Simulation summary

Formula & Symmetry & Case & Method & Remark & Theoretical E_gap [eV] & expt. \\
\hline
AgAlSe2 & P3m1 & - & MS2 & - & 1.36 & AgAlSe2 (I-42d): band gap 2.55 eV \\
La2C2N4ClF & Pm & - & revM06 & - & 6.16 & - \\
ZnPbSn2P3Sb & P1 & - & HSE06 & - & 0.46 & - \\
monoclinic InSe & C2/m & - & r2SCAN50 & - & 3.77 & InSe (γ, R3m): band gap 1.26 eV (single crystal, 300 K, direct) \\
ZB InP & - & -1.5% (110) biaxial strain & CAM-B3LYP & - & 3.82 & unstrained InP (zinc blende, F-43m): band gap 1.34 eV (300 K) \\
PbSe2 & I4/mcm & ε_[100] = -1.5%, uniaxial & sX-LDA & - & 0.00 & - \\
Sn2Ge9C & P3m1 & - & HSE06 & - & 0.00 & - \\
Ba2GeS4 & Ama2 & at the lattice parameters of Ba2SiS4 & DD-r2SCANH & - & 4.43 & - \\
NbVCo2Sb2 & P-4m2 & - & PBEsol & - & 0.00 & - \\
CuPSe & Pnma & - & AM05 & - & 0.00 & - \\
Hf2SnS3Se3 & P3m1 & +1.5% (0001) biaxial strain & B3LYP+SOC & - & 1.23 & - \\
SrNi2Al & R-3m & - & PBEsol+DMFT & - & 0.00 & - \\
LaPd2 & Fd-3m & - & r2SCAN & - & 0.00 & - \\
WMoO4 & Cmmm & -0.75% uniaxial strain along [001] & r2SCAN-L & - & 0.00 & - \\
Li2SrI4 & C2/m & - & HSE06 & - & 5.11 & - \\
stannite Cu2ZnSiTe4 & I-42m & - & r2SCAN & - & 0.50 & band gap 1.47 eV (tetragonal) \\
GaBr2I & P63/mmc & - & HSE06 & doubtful: it relaxed to a cell whose proportions differ from the given one's by over 8% & 2.20 & - \\
In3Ga5Se5S3 & P3m1 & (0001) biaxial strain, ε∥ = +1.5%, ε⊥ = 0 & rVV10 & - & 0.15 & - \\
Ti3Co2Ga3 & P-62m & - & BEEF-vdW & - & 0.00 & - \\
CoPdSn4 & P4/mmm & - & PBEsol+DMFT & - & 0.00 & - \\
monoclinic Ga2Se3 & - & +1.5% (010) biaxial strain & r2SCAN & - & 1.54 & unstrained Ga2Se3 (β, Cc): band gap 1.98 eV (300 K, electrical) \\
In2Al5As4Bi3 & R3m & ε_[1-100] = +1.6%, uniaxial & optB88-vdW & - & 0.00 & - \\
TiHfPtSe6 & P312 & - & vdW-DF2 & - & 0.39 & - \\
SnGe5Si2 & Cmm2 & - & LAK & - & 0.49 & - \\